DFT results

Q: What does r2SCAN+SOC give for AuCu<sub>8</sub>(110) [#139] (thickness t = 10.9 Å) (remark: doubtful)?
A: The density of states within about 0.2 eV of the Fermi energy is 0.340 states/eV per atom.

Q: What does DFT (PBEsol) give for La<sub>5</sub>Ga<sub>4</sub>Al(101) [#123] (thickness t = 10.9 Å)?
A: The work function φ is 3.23 eV.

Q: What does HSEsol give for PtGe<sub>2</sub>(110) [#58] (thickness t = 12.7 Å)?
A: The work function φ is 4.45 eV.

Task: estimate the DFT (PBEsol) result for a neutral interstitial oxygen atom in Sr<sub>2</sub>Pd<sub>6</sub>BSi [#12] (supercell size: 30 atoms).
Answer: density of states within about 0.4 eV of the Fermi energy 0.363 states/eV per atom

Task: estimate the DFT (r2SCAN) result for iridium-site iron in IrPtTe<sub>6</sub> [#148] (sublattice concentration 1/4).
Answer: density of states within about 0.4 eV of the Fermi energy 0.411 states/eV per atom

Q: What does DFT (PBEsol) give for Sc3Ga3Al2N8 [P-4]?
A: The calculated largest energy gap near the Fermi level is 2.825 eV and the calculated E<sub>gap</sub> (HOMO-LUMO) is 2.825 eV.

Task: estimate the DFT (PBEsol) result for Ag2SiSe3 [Cmc21].
Answer: lowest zone-centre optic mode frequency (negative when imaginary) 23.51 cm^-1

Task: estimate the r2SCAN+D4 result for Ba<sub>2</sub>AuCu(11-20) [#160] (thickness t = 11.4 Å).
Answer: density of states within about 0.2 eV of the Fermi energy 0.640 states/eV per atom

Q: What does hybrid DFT (HSE06) give for SrNiSi(110) [#198] (thickness t = 8.8 Å)?
A: The density of states within about 0.2 eV of the Fermi energy is 0.325 states/eV per atom.

Task: estimate the optB88-vdW result for a neutral interstitial nitrogen atom in IrCo<sub>2</sub>Al<sub>4</sub> [#166] (supercell size: 28 atoms).
Answer: density of states within about 0.4 eV of the Fermi energy 0.571 states/eV per atom

Task: estimate the DFT (r2SCAN) result for neutral antisite germanium on the cobalt sublattice in TiMnCoGe [#216] (supercell size: 32 atoms) (remark: doubtful).
Answer: net spin magnetisation per cell 1 μB and largest single-site spin moment (m<sub>max</sub>) 0.427 μB

Q: What does DFT (PBEsol) give for the (010) surface of SrAg2Te2 [C2/c] (8.8 Å film)?
A: The electron affinity is 2.60 eV.

Q: What does DFT (PBEsol) give for RuCo<sub>2</sub>Ni<sub>2</sub> [#12]?
A: The bulk modulus B<sub>0</sub> is 244 GPa.

Q: What does DFT (r2SCAN) give for Ga<sub>3</sub>PAs<sub>2</sub> [#6]?
A: The mean interatomic distance between gallium and its 4 nearest neighbouring atoms is 2.422 Å.

Q: What does r2SCAN+D3(BJ)+SOC give for SrCaSb(100) [#139] (thickness t = 9.7 Å)?
A: The E<sub>vac</sub> − E<sub>VBM</sub> is 2.63 eV.

Q: What does BLYP give for Pd<sub>8</sub>Au<sub>2</sub>Te(100) [#12] (thickness t = 13.7 Å)?
A: The work function φ is 4.72 eV.

Task: estimate the SCAN+rVV10 result for silver-site iron in AgNCO [#148] (sublattice concentration 1/6).
Answer: calculated largest energy gap near the Fermi level 1.141 eV and calculated E<sub>gap</sub> (HOMO-LUMO) 1.141 eV

Task: estimate the EAM (force field) result for Ta<sub>3</sub>TiCu<sub>3</sub> [#187].
Answer: V/N 15.3 A^3/atom

Task: estimate the SCAN+rVV10 result for Cl substituting for F in Cs3GaF6 [R-3] (1 in 24).
Answer: calculated largest energy gap near the Fermi level 5.942 eV and calculated E<sub>gap</sub> (HOMO-LUMO) 5.942 eV

Q: What does hybrid DFT (HSE06) give for MgCdSSe [#8]?
A: The calculated electronic band gap is 2.52 eV.

Q: What does DFT (PBEsol) give for Ag<sub>8</sub>Al [#139]?
A: The density of states within about 0.4 eV of the Fermi energy is 0.282 states/eV per atom.

Task: estimate the PET-OMat-S (machine-learned potential) result for a neutral vacancy on the copper sublattice (site 2 of 3) in PdCu<sub>5</sub>Zn<sub>6</sub> [#65] (pure-element reservoirs, 36-atom supercell).
Answer: ΔE<sub>f</sub> 0.61 eV

Task: estimate the r2SCAN+rVV10 result for a neutral vacancy on the silicon sublattice in Y<sub>3</sub>Si [#62] (supercell size: 32 atoms, chemical potential limit: Y-rich) (remark: doubtful: it includes the strain energy of another functional's geometry).
Answer: ΔE<sub>f</sub> 0.81 eV

Q: What does DFT (LDA) give for Ca<sub>2</sub>Ir<sub>3</sub>RhP<sub>4</sub> [#21]?
A: The density of states within about 0.4 eV of the Fermi energy is 0.441 states/eV per atom.

Task: estimate the DFT (PBEsol) result for the (100) surface of ScRhCu2 [I4/mmm] (3.7 Å film).
Answer: E<sub>surf</sub> 1.77 J/m2

Q: What does DFT (r2SCAN) give for a neutral vacancy on the barium sublattice (13-fold site) in Ba<sub>5</sub>GaSi<sub>2</sub> [#140] (supercell size: 32 atoms)?
A: The avg. 1NN radial relaxation around the defect (+ outward, − inward) is -0.098 Å and the maximum displacement of a host atom from its unrelaxed position is 1.080 Å.

Q: What does MACE-MPA-0 (machine-learned potential) give for a neutral vacancy on the gold sublattice in Ir<sub>2</sub>AuZn<sub>4</sub> [#65] (pure-element reservoirs, 28-atom supercell)?
A: The ΔE<sub>f</sub> is 0.43 eV.

Task: estimate the DFT (PBEsol) result for a neutral interstitial lithium atom in In<sub>2</sub>Ga<sub>6</sub>N<sub>7</sub>Sb [#6] (supercell size: 32 atoms).
Answer: maximum displacement of a host atom from its unrelaxed position 0.661 Å

Q: What does MS0 give for double perovskite NaLa<sub>2</sub>RuO<sub>6</sub> (remark: not the ground state)?
A: The largest single-site spin moment (m<sub>max</sub>) is 2.038 μB.
Measurements on it find an ordered moment of 1.87 μB (monoclinic double perovskite, for Ru, 4 K, neutron powder diffraction).

Q: What does hybrid DFT (HSE06) give for the (010) surface of Sc6SiS5 [C2/m] (11.0 Å film)?
A: The work function φ is 2.86 eV.

Task: estimate the DFT (r2SCAN) result for Ca<sub>4</sub>PdIn(100) [#15] (thickness t = 8.5 Å).
Answer: density of states within about 0.2 eV of the Fermi energy 0.658 states/eV per atom

Task: estimate the r2SCAN+SOC result for HgP<sub>2</sub>(11-20) [#8] (thickness t = 6.7 Å) (remark: doubtful: it includes the strain energy of another functional's geometry).
Answer: E<sub>surf</sub> 0.37 J/m2